Calculated properties

Crystal; Space group; System; Theory; Remark; Result; lab value
Pd8Sn3; C2/m; +4.5% uniaxial strain along [100]; MVS; doubtful: the average over energy may be far from the value at the Fermi level itself, and can even change the other way; DOS within ~0.4 eV of EF 0.408 states/eV per atom; -
C2H6Se6; P21/c; -; DFT (LDA); -; calculated direct band gap 0.497 eV; -
Sc4FeZn; P4/mmm; -; DFT-r2SCAN; -; calculated VBM–CBM gap 0.0 eV; -
CsNa2SbSe4; I-42m; -0.8% uniaxial strain along [100]; DFT-r2SCAN; -; calculated direct band gap 1.976 eV; -
Zr3TiC2Sn2; P3m1; +3.6% uniaxial strain along [11-20]; PET-OMAD-S (machine-learned potential); -; "strain energy 11.69 meV atom⁻¹; uniaxial stress (tension positive) 6.111 GPa"; -
β-CuAlO2; -; -; MACE-MPA-0 (machine-learned potential); -; cell volume per atom 11 Å³ per atom; CuAlO2 (R-3m): volume 10.04 Å³/atom (diffraction)
HfTaS2Se2; -; free-standing 2D crystal, +4.8% biaxial strain in its plane; PET-OMat-S (machine-learned potential); -; "strain energy 42.65 meV atom⁻¹; average in-plane stress σ2D (+ tensile, − compressive) 3.527 N/m"; -
CSn4; I41/amd; -; DFT-HSE06; doubtful; DOS within ~0.2 eV of EF 0.158 states/eV per atom; -